formula  symmetry  case  method  remark  result  lab value
Fe (iron)  Fm-3m, #225  (111) surface, d_slab = 9.8 Å  DFT (LDA)  doubtful  density of states within about 0.2 eV of the Fermi level 1.824 states/eV per atom  -
alpha-germanium monoselenide  -  -  HSE06@PBE  -  computed band gap 1.16 eV  band gap 1.0 eV (single crystal, optical absorption)
rock-salt hafnium monocarbide (001)  Fm-3m, #225  d_slab = 9.3 Å  DFT (LDA)  -  work function 4.35 eV  HfC (Fm-3m): work function 4 eV
GaAlSc2O6  R3, #146  titanium at the scandium position (Ti_Sc) (site 2 of 2), on 1 of 8 sublattice sites  DFT (PBEsol)  -  net spin moment of the cell 1 μB; largest spin moment on one atom 0.804 μB  -
Y2ScGaN4  R3m  (11-20) surface, 8.2 Å film  PET-OMAD-S (machine-learned potential)  -  surface energy 2.05 J/m²  -
Zn2CdSe3  P3m1, #156  neutral selenium vacancy (V_Se) (next to 3 Cd and 1 Zn), supercell of 24 atoms  DFT (PBE)  -  mean outward shift of the defect site's first shell of neighbours -0.275 Å; largest shift of a host atom 0.540 Å  -
BiYI6  R3, #146  2D sheet, 1-layer slab  PBE+D3(BJ)  -  ionization energy 6.48 eV  -
YTaO4  I-4m2  (100) surface, 4.0 Å film  HSE06@PBE  -  computed smallest direct gap 6.416 eV  bulk YTaO4 (C2/c): band gap 5.0 eV (transmittance)
Zn2MnCa (100)  P4/nmm, #129  d_slab = 4.0 Å  DFT (PBEsol)  -  mean distance to the nearest neighbour 2.670 Å; distance between the film's outermost nuclei 4.222 Å; shortest distance between two atoms 2.563 Å  -
ZnSn3O4  Pmm2, #25  2D sheet, N = 2 layers  HSE06@PBE  doubtful  electron affinity 2.68 eV  -
PtZrSi2 (100)  Pmn2_1, #31  d_slab = 8.1 Å  DFT (r2SCAN)  doubtful: it includes the strain energy of another functional's geometry  surface energy 1.19 J/m²  -
In4Li5  P-3m1, #164  cadmium at the indium position (Cd_In) (next to 3 In and 11 Li), on 1 of 16 sublattice sites  vdW-DF  -  density of states within about 0.4 eV of the Fermi level 0.186 states/eV per atom  -